Within DFT (PBEsol), Si2 Ta1 Ti1 in R-3m (biaxial ε∥ = -3%, (0001) plane) is found to have a cell length a of 3.464 Å, a lattice constant c of 18.49 Å, a crystallographic density Dx of 7.389 g cm⁻³, a mean nearest-neighbor separation of 2.513 Å, a minimum first-shell distance around Ti of 2.502 Å and a distance from Ti to its farthest first-shell neighbor of 2.502 Å.
Within DFT (PBE), Ga2 Ni1 Se4 in I-42m is found to have a cell length a of 5.454 Å, a lattice constant c of 11.47 Å, a crystallographic density Dx of 5.005 g cm⁻³, a mean nearest-neighbor separation of 2.400 Å, a minimum first-shell distance around Se of 2.374 Å and a distance from Se to its farthest first-shell neighbor of 2.465 Å.
MoP in P-6m2 was studied in DFT (PBE), where its cell length a equals 3.241 Å, its lattice constant c equals 3.194 Å, its crystallographic density Dx equals 7.251 g cm⁻³, its mean nearest-neighbor separation equals 2.460 Å, its minimum first-shell distance around Mo equals 2.460 Å and its distance from Mo to its farthest first-shell neighbor equals 2.460 Å. Experimentally, MoP (P-6m2) has a = 3.23, c = 3.207 Å (WC type, hexagonal) and a density of 7.34 g/cm³.
Within DFT (PBEsol), rock-salt zirconium mononitride is found to have a cell length a of 4.555 Å, a crystallographic density Dx of 7.397 g cm⁻³ and a mean nearest-neighbor separation of 2.277 Å. Experimentally, it has a = 4.567 Å (NaCl type) and a density of 7.3 g/cm³ (B1, X-ray).
A free-standing 2D crystal of Bi1 Sb1 Se1 Te2 was studied in DFT (PBE), where its cell length a equals 4.284 Å, its b equals 7.441 Å, its mean nearest-neighbor separation equals 2.994 Å and its z_max − z_min of the atomic positions equals 7.205 Å.
Within DFT (r2SCAN), ordered ZnS0.5Se0.5 in P3m1 (biaxial ε∥ = +3%, (11-20) plane) is found to have a cell length a of 3.974 Å, a lattice constant c of 19.75 Å, a crystallographic density Dx of 4.579 g cm⁻³, a mean nearest-neighbor separation of 2.400 Å, a minimum first-shell distance around Se of 2.441 Å and a distance from Se to its farthest first-shell neighbor of 2.507 Å.
Within DFT (PBE), ordered ZnSn0.5Si0.5O3 in R3 is found to have a cell length a of 5.130 Å, a lattice constant c of 13.44 Å, a crystallographic density Dx of 6.077 g cm⁻³, a mean nearest-neighbor separation of 1.885 Å, a minimum first-shell distance around Zn of 1.988 Å and a distance from Zn to its farthest first-shell neighbor of 2.012 Å.
Within DFT (PBEsol), C1 Ge4 Si5 in R3m (biaxial ε∥ = +1%, (0001) plane) is found to have a cell length a of 3.802 Å, a lattice constant c of 46.20 Å, a crystallographic density Dx of 3.814 g cm⁻³, a mean nearest-neighbor separation of 2.254 Å, a minimum first-shell distance around Ge of 2.352 Å and a distance from Ge to its farthest first-shell neighbor of 2.391 Å.
Within DFT (PBEsol), BiSbTe3 in R3m (at 2 GPa) is found to have a cell length a of 4.364 Å, a lattice constant c of 27.52 Å, a crystallographic density Dx of 7.829 g cm⁻³, a mean nearest-neighbor separation of 3.101 Å, a minimum first-shell distance around Sb of 3.082 Å and a distance from Sb to its farthest first-shell neighbor of 3.101 Å.
ordered Na0.5Li0.5NbO3 in R3 was studied in DFT (PBEsol), where its cell length a equals 5.273 Å, its lattice constant c equals 14.82 Å, its crystallographic density Dx equals 4.352 g cm⁻³ and its mean nearest-neighbor separation equals 1.962 Å.
Within DFT (r2SCAN), orthorhombic platinum monosilicide (biaxial ε∥ = -1.5%, (010) plane) is found to have a cell length a of 5.527 Å, a b of 3.674 Å, a lattice constant c of 5.869 Å, a crystallographic density Dx of 12.44 g cm⁻³, a mean nearest-neighbor separation of 2.407 Å and a minimum first-shell distance around Pt of 2.407 Å. As measured, PtSi (Pnma) has a = 5.595, b = 3.603, c = 5.932 Å (diffraction, on the paper's own axes). As measured, unstrained PtSi (MnP type, Pnma) has a density of 12.4 g/cm³.
ordered Sn0.5Ge0.125Si0.375 in R3m (biaxial ε∥ = -0.5%, (0001) plane) was studied in DFT (PBEsol), where its cell length a equals 4.203 Å, its lattice constant c equals 42.37 Å, its crystallographic density Dx equals 4.855 g cm⁻³, its mean nearest-neighbor separation equals 2.552 Å, its minimum first-shell distance around Ge equals 2.516 Å and its distance from Ge to its farthest first-shell neighbor equals 2.647 Å.
Within DFT (PBE), Au1 In2 Sn2 in C2/m is found to have a cell length a of 11.97 Å, a b of 3.367 Å, a lattice constant c of 8.614 Å, a crystallographic density Dx of 8.589 g cm⁻³, a mean nearest-neighbor separation of 3.003 Å and a conventional unit cell angle β of 132.3 deg.
Within DFT (r2SCAN), ordered GeZr0.5Ti0.5O3 in Pmm2 is found to have a cell length a of 3.882 Å, a b of 7.695 Å, a lattice constant c of 4.450 Å, a crystallographic density Dx of 4.751 g cm⁻³ and a mean nearest-neighbor separation of 1.947 Å.
C1 N1 Ti2 in R-3m was studied in DFT (PBE), where its cell length a equals 3.035 Å, its lattice constant c equals 29.75 Å, its crystallographic density Dx equals 5.110 g cm⁻³, its mean nearest-neighbor separation equals 2.132 Å, its minimum first-shell distance around N equals 2.128 Å and its distance from N to its farthest first-shell neighbor equals 2.170 Å.
Co3 Fe2 Pt3 in P-4m2 was studied in DFT (PBEsol), where its cell length a equals 3.693 Å, its lattice constant c equals 7.379 Å, its crystallographic density Dx equals 14.41 g cm⁻³, its mean nearest-neighbor separation equals 2.569 Å, its minimum first-shell distance around Fe equals 2.554 Å and its distance from Fe to its farthest first-shell neighbor equals 2.668 Å.